## L12 MnNi3 (space group Pm-3m), +1.6% biaxial strain in the (001) plane, other dimensions held
HSE06 results
magnetization M: 1.48 μB/atom
measured: unstrained MnNi3 (Cu3Au type, Pm-3m): saturation moment per atom = 1.1 μB (0 K, ordered)

## NaK3ZrSe4 (space group P-43m), at the lattice parameters of NaAg3ZrSe4
r2SCAN results
static dielectric constant: 7.2

## SrZn2SnGe (space group I4mm), on the lattice of SrZn2GaGe
HSE06 results
calculated E_gap: 0.00 eV

## MoNi3Zn2 (space group P4/mmm)
r2SCAN results
formation enthalpy: -0.16 eV per atom

## Cu2ZnAl2Se5 (space group Cm)
r2SCAN results
conduction-band effective mass: 0.15 m₀

## ordered PbSe1.25S0.75 (space group Cm)
PBEsol results
volume per atom: 26.8 Å3/atom

## Cr2InGaO8 (space group Imm2)
HISS results
largest on-site spin moment: 1.129 Bohr magnetons

## ordered Al0.5Ga0.5N (space group P-4m2)
PBEsol results
remark: without LO-TO splitting
highest optical phonon frequency at Γ: 767 1/cm

## WVS2Se2 (space group P3m1)
rVV10 results
formation enthalpy: -0.75 eV per atom

## zinc-blende ZnSe, uniaxial [001] strain of +1.5%
PBEsol results
lowest q = 0 optical phonon frequency ν_opt (minus sign if imaginary): 206.9 1/cm

## titanium monosulphide (space group P63/mmc)
r2SCAN+rVV10 results
volume per atom: 14.7 Å3/atom
measured: volume = 15.18 Å³/atom (diffraction)

## VMo4 (space group R-3m)
r2SCAN results
volume per atom: 15.1 Å3/atom

## Co2FeAl (space group Fm-3m), -1.5% uniaxial strain along [111]
EAM (force field) results
energy difference ΔE with respect to the unstrained lattice: 2.299 meV per atom
uniaxial stress σ (positive in tension): -4.160 GPa

## potassium hexafluoroaurate(V) (space group R-3m)
HSE06 results
calculated E_gap: 4.60 eV

## LaRu2GeAs (space group I4mm)
r2SCAN+SOC results
formation enthalpy: -0.83 eV per atom

## cubic strontium titanium oxide
PBEsol results
remark: without LO-TO splitting
highest optical phonon frequency at Γ: 534 1/cm
measured: highest zone-centre phonon = 546 cm⁻¹ (cubic perovskite, earlier experimental reports)